DFT results

## spinel Ni2GeO4, temperature: 300, mass of: Ge, mass: 28.1
Boltzmann equation in r2SCAN+U, with Ge's mass set to 28.1 results
r2SCAN+U BTE mode-averaged phonon linewidth normalized by frequency at 300 K with mass substitution on one element: 0.93 %
fraction of κ_L due to wave-like tunneling at 300 K from the r2SCAN+U Boltzmann transport equation with one element's atomic mass altered: 1.36 %
four-phonon scattering fraction for heat-carrying phonons at 300 K (BTE, r2SCAN+U, one element's mass changed): 3.0 %
Λ_50 at 300 K (phonon BTE, r2SCAN+U, mass of one element changed): 189.7 nm

## MgMo2O6 [P21/c]
HSE results
ion-clamped dielectric constant: 5.90
lowest optical phonon frequency at Γ: 127 cm⁻¹
highest phonon frequency at Γ with the non-analytical term correction: 900 cm⁻¹

## SbSe2 [C2/m]
a calculation of effective masses (r2SCAN on HSE06's structure, without spin-orbit coupling) results
splitting between the spin-up and spin-down conduction band minima: 0.00 eV
vertical energy gap from the conduction band edge to the next band up: 0.36 eV
minimum splitting between the top two valence bands near the VBM: 0.00 eV
hole effective mass in the lightest direction: 0.23 m_0
highest hole effective mass in any crystal direction: 6.63 m_0
splitting between the spin-up and spin-down valence band maxima: 0.00 eV

## HgZn3S4 [Pmn21]
strained cells' levels (r2SCAN, without spin-orbit coupling) results
valence-band deformation potential: 2.1 eV

## ZrNi4P2 [P4_2/mnm]
r²SCAN results
net spin moment: 0.00 μ_B/atom

## Ca2Cu3SbO6 [R-3c], (11-20) surface
r²SCAN results
ionization potential (IP): 4.84 eV

## YB4 [P4/mbm]
isotropic Eliashberg theory in r2SCAN results
isotropic Eliashberg T_c: 0.0 K

## BeAl2SiN4(210) [Pmn2_1]
r²SCAN results
surface energy: 2.33 J/m^2

## NaBaTeF [P4/nmm]
AMSET (on r2SCAN's bands) results
electron drift mobility in the photodiode: 6.3 cm2/V·s
hole mobility in the photodiode: 5.3 cm2/V·s

## Ti3ON [R3c]
GGA-PBEsol results
logarithmically averaged phonon energy ħω_log: 32.8 meV
London magnetic penetration depth of the defect-free crystal: 80 nm
superconducting coherence length in the clean limit: 39 nm
superconducting gap variation over the Fermi surface: 20 %
λ⟨ω²⟩: 964 meV²

## LaAgOTe [P4/nmm], temperature: 900, bands: hse06, carriers: holes, doping: 19
phonons at Γ and the response to a field (r2SCAN) results
zero-frequency dielectric constant ε(0) given to AMSET: 19.5
effective polar phonon frequency in energy units: 31 meV

## NaCu2NbS4 [Ama2]
r²SCAN results
V/N: 23.9 Å^3/atom
expt.: volume 23.76 Å³/atom (293 K, diffraction)